Simulation summary

## Li<sub>3</sub>Be<sub>2</sub>PO<sub>4</sub>F<sub>4</sub> [No. 146]
r2SCAN meta-GGA results
computed minimum direct band gap: 7.09 eV

## stannite-type HgCu<sub>2</sub>SiTe<sub>4</sub>
HSE06 hybrid DFT results
computed minimum direct band gap: 0.88 eV

## MoSc<sub>2</sub>O<sub>6</sub> [No. 60]
r2SCAN meta-GGA results
computed minimum direct band gap: 2.98 eV

## Ruddlesden-Popper SrLa2Al2O7 [I4/mmm]
HSE06 hybrid DFT results
computed minimum direct band gap: 4.73 eV
ρ<sub>calc</sub>: 6.14 g/cm3
decomposition energy (negative if stable): 8 meV per atom

## NbScF<sub>7</sub> [No. 4]
HSE06+D3 results
computed minimum direct band gap: 3.00 eV
ρ<sub>calc</sub>: 3.98 g/cm3

## Sc<sub>3</sub>GdO<sub>6</sub> [No. 7]
r2SCAN meta-GGA results
computed minimum direct band gap: 4.18 eV

## Ga<sub>2</sub>Sc<sub>2</sub>FeO<sub>6</sub>N [No. 186]
r2SCAN+U results
computed minimum direct band gap: 2.30 eV

## Co<sub>3</sub>Cu<sub>2</sub>O<sub>4</sub> [No. 1]
r2SCAN+U results
computed minimum direct band gap: 0.85 eV

## Na2HfS3 [Fddd]
r2SCANh results
computed minimum direct band gap: 3.04 eV
ρ<sub>calc</sub>: 4.32 g/cm3
decomposition energy (negative if stable): 6 meV per atom

## TaBiCl<sub>8</sub> [No. 15]
HSE06 hybrid DFT results
computed minimum direct band gap: 3.41 eV

## Zn<sub>3</sub>MgS<sub>4</sub> [No. 139]
HSE06 hybrid DFT results
computed minimum direct band gap: 1.74 eV
measured: Zn0.75Mg0.25S (alloy, P63mc): band gap = 3.95 eV (film, 300 K, optical transmission)

## CuCaO<sub>2</sub> [No. 12]
r2SCAN+U results
computed minimum direct band gap: 2.37 eV

## NbTiAgO<sub>5</sub> [No. 14]
r2SCAN meta-GGA results
computed minimum direct band gap: 2.08 eV

## WVScO<sub>7</sub> [No. 14]
r2SCAN+rVV10 results
computed minimum direct band gap: 2.78 eV

## AgRuO<sub>5</sub>P [No. 52]
HSE06+D3 results
computed minimum direct band gap: 1.90 eV
ρ<sub>calc</sub>: 5.27 g/cm3

## VTaZrO<sub>7</sub> [No. 11]
r2SCAN+rVV10 results
computed minimum direct band gap: 3.38 eV

## TaAl<sub>3</sub>Li<sub>6</sub>F<sub>20</sub> [No. 35]
HSE06 hybrid DFT results
computed minimum direct band gap: 4.02 eV

## ScCsO<sub>2</sub> [No. 122]
HSE06 hybrid DFT results
computed minimum direct band gap: 5.24 eV

## MoIn<sub>2</sub>O<sub>5</sub> [No. 15]
r2SCAN+U results
computed minimum direct band gap: 0.66 eV

## Sc3AlN4 [Cmc21]
r2SCAN meta-GGA results
computed minimum direct band gap: 0.62 eV

## Na15Sn4ReO18F2 [P-1]
HSE06 hybrid DFT results
computed minimum direct band gap: 3.92 eV
computed energy gap including spin-orbit interaction: 3.76 eV

## SnZn<sub>2</sub>SiN<sub>4</sub> [No. 134]
r2SCAN+rVV10 results
computed minimum direct band gap: 1.36 eV

## SnLu<sub>6</sub>Sr<sub>6</sub>Rb<sub>8</sub>Te<sub>7</sub>O<sub>42</sub> [No. 2]
HSE06 hybrid DFT results
computed minimum direct band gap: 3.62 eV

## SrInO2(NO2) [P1]
r2SCAN meta-GGA results
computed minimum direct band gap: 3.03 eV

## InFeCuO<sub>4</sub> [No. 10]
r2SCAN+U+rVV10 results
computed minimum direct band gap: 1.02 eV

## Mn<sub>2</sub>BaO<sub>4</sub> [No. 88]
r2SCANh results
computed minimum direct band gap: 3.30 eV
ρ<sub>calc</sub>: 5.38 g/cm3
decomposition energy (negative if stable): 57 meV per atom

## PbF2 [Fm-3m]
HSE06 hybrid DFT results
computed minimum direct band gap: 5.86 eV
computed energy gap including spin-orbit interaction: 5.34 eV
measured: band gap = 5.0 eV (cubic)

## Eu3Cu2Se4 [R-3m]
HSE06 hybrid DFT results
computed minimum direct band gap: 1.45 eV
ρ<sub>calc</sub>: 6.65 g/cm3

## SrYAlTiO6 [P21]
HSE06 hybrid DFT results
computed minimum direct band gap: 3.60 eV
computed energy gap including spin-orbit interaction: 3.60 eV

## BiMnO3 [P21/c]
r2SCAN+U results
computed minimum direct band gap: 0.50 eV
measured: BiMnO3 (monoclinic distorted perovskite, C2/c): band gap = 0.9 eV (powder, soft X-ray emission and absorption)

## Y<sub>4</sub>C<sub>2</sub>SBrCl [No. 186]
HSE06 hybrid DFT results
computed minimum direct band gap: 1.32 eV

## AlGaCdS<sub>4</sub> [No. 82]
HSE06 hybrid DFT results
computed minimum direct band gap: 3.54 eV
ρ<sub>calc</sub>: 3.48 g/cm3
decomposition energy (negative if stable): 0 meV per atom